{"compound": "trigonal Ga2AlAs3", "space_group": "P3m1", "system": "+1.5% biaxial strain in the (0001) plane", "method": "DFT (PBEsol)", "volume per atom [A^3/atom]": 24}
{"compound": "Ba2FeNbO6", "space_group": "P4/mmm", "system": "at 7.5 GPa", "method": "DFT (r2SCAN)", "volume per atom [A^3/atom]": 13}
{"compound": "MnFeNi", "space_group": "P3m1", "method": "PET-OMat-S (machine-learned potential)", "volume per atom [A^3/atom]": 11}
{"compound": "tetragonal ZrSiSe", "space_group": "P4/nmm", "method": "MACE-MPA-0 (machine-learned potential)", "volume per atom [A^3/atom]": 19, "measured": "volume = 18.30 Å³/atom (diffraction)"}
{"compound": "tetrataenite (NiFe)", "method": "EAM (force field)", "volume per atom [A^3/atom]": 11, "measured": "volume = 11.49 Å³/atom (diffraction)"}
{"compound": "orthorhombic K2PdO2", "space_group": "Immm", "method": "SevenNet-0 (machine-learned potential)", "volume per atom [A^3/atom]": 18}
{"compound": "monoclinic CdZn3S3Se", "space_group": "Cm", "system": "-0.8% biaxial strain in the (001) plane", "method": "DFT-LDA", "volume per atom [A^3/atom]": 20}
{"compound": "SnGe10Si", "space_group": "Pm", "method": "PET-OMAD-S (machine-learned potential)", "volume per atom [A^3/atom]": 23}
{"compound": "2H-SiGe", "method": "SCAN", "volume per atom [A^3/atom]": 21}
{"compound": "tetragonal Ba2ZrTiO6", "space_group": "P4/mmm", "system": "-0.75% uniaxial strain along [110]", "method": "MACE-MPA-0 (machine-learned potential)", "volume per atom [A^3/atom]": 14}
{"compound": "Si2N2O", "space_group": "Cmc21", "method": "PET-MAD-S 1.6+D3(BJ) (machine-learned potential)", "volume per atom [A^3/atom]": 12, "measured": "volume = 11.76 Å³/atom (diffraction)"}
{"compound": "monoclinic Ru2AlNi", "space_group": "P2/m", "system": "at 5 GPa", "method": "DFT (r2SCAN)", "volume per atom [A^3/atom]": 13}
{"compound": "orthorhombic TiFeH2", "space_group": "Cmmm", "system": "-1.6% biaxial strain in the (001) plane", "method": "DFT (PBE)", "volume per atom [A^3/atom]": 7, "measured": "unstrained TiFeH2 (P2/m): volume = 7.78 Å³/atom (diffraction)"}
{"compound": "CuZn7C2", "space_group": "P4/mmm", "method": "DFT-LDA", "volume per atom [A^3/atom]": 13}
{"compound": "trigonal Bi4P2Te5Se", "space_group": "P3m1", "system": "-2% biaxial strain in the (10-10) plane", "method": "MACE-MPA-0 (machine-learned potential)", "volume per atom [A^3/atom]": 32}
{"compound": "tetragonal BiScO3", "space_group": "P4mm", "system": "at 2 GPa", "method": "r²SCAN+rVV10", "volume per atom [A^3/atom]": 14, "measured": "BiScO3 (C2) at ambient pressure: volume = 13.73 Å³/atom (diffraction)"}